DFT results

Within DFT-r2SCAN, Pd3Au5 in Cmmm is found to have an atomic volume of 16.5 Å³/atom.
BaEuMgAs2 in Cmc21 was studied in r2SCAN+rVV10, where its atomic volume equals 29.0 Å³/atom.
YHfGa3 in Cmcm was studied in DFT-r2SCAN, where its atomic volume equals 19.8 Å³/atom.
Within DFT-r2SCAN, Nd2Ir2O7 in Fd-3m is found to have an atomic volume of 12.8 Å³/atom.
Within DFT-r2SCAN, Na2NpHfS4 in P2/m is found to have an atomic volume of 21.6 Å³/atom.
Within DFT-r2SCAN, K2ZnZr2F12·6H2O in P21/c is found to have an atomic volume of 11.1 Å³/atom.
Mn4Co5Ga in P4/mmm was studied in DFT-r2SCAN, where its atomic volume equals 11.6 Å³/atom.
Within r2SCAN+rVV10, K3Pu2Cl8 in Cmmm is found to have an atomic volume of 26.9 Å³/atom.
Y2IrPt3Si4 in P-4m2 was studied in DFT-r2SCAN, where its atomic volume equals 16.9 Å³/atom.
Within DFT-r2SCAN, half-Heusler MgPtSb is found to have an atomic volume of 20.8 Å³/atom.
TaNb6W3 in P21/m was studied in DFT-r2SCAN, where its atomic volume equals 17.3 Å³/atom.
CaYAuTe3 in Pnma was studied in r2SCAN+rVV10, where its atomic volume equals 29.1 Å³/atom.
K4BiPu3Se8 in R-3m was studied in r2SCAN+rVV10, where its atomic volume equals 30.0 Å³/atom.
Within DFT-r2SCAN, BaLa4Al5 in P4/mmm is found to have an atomic volume of 29.2 Å³/atom.
ScTiCu4 in P4/mmm was studied in DFT-r2SCAN, where its atomic volume equals 14.0 Å³/atom.
Within DFT-r2SCAN, Pd7InBi2Te2 in I4/mmm is found to have an atomic volume of 21.2 Å³/atom.
Ra2MoO3F4 in Cc was studied in DFT-r2SCAN, where its atomic volume equals 16.7 Å³/atom.
Within DFT-r2SCAN, ScPtZn2 in Pmmn is found to have an atomic volume of 15.6 Å³/atom.
Within DFT-r2SCAN, Y3CoGa3Ge2 in P-62m is found to have an atomic volume of 19.1 Å³/atom.
K2Mg2O3 in P21/c was studied in DFT-r2SCAN, where its atomic volume equals 15.0 Å³/atom.
As measured, Mg5Hg3 (P63/mcm) has a volume of 21.90 Å³/atom (diffraction). Within DFT-r2SCAN, Mg5Hg3 in P63/mcm is found to have an atomic volume of 21.6 Å³/atom.
Experimentally, C7H8N2O4S (P-1) has a volume of 10.25 Å³/atom (299 K, diffraction). Within r2SCAN+rVV10, C7H8N2O4S in P-1 is found to have an atomic volume of 9.5 Å³/atom.
Within DFT-r2SCAN, MgRhCuAg in F-43m is found to have an atomic volume of 14.5 Å³/atom.
As measured, ScF3 (Pm-3m) has a volume of 16.15 Å³/atom (300 K, diffraction). rhombohedral ScF3 in R-3c was studied in DFT-r2SCAN, where its atomic volume equals 16.0 Å³/atom.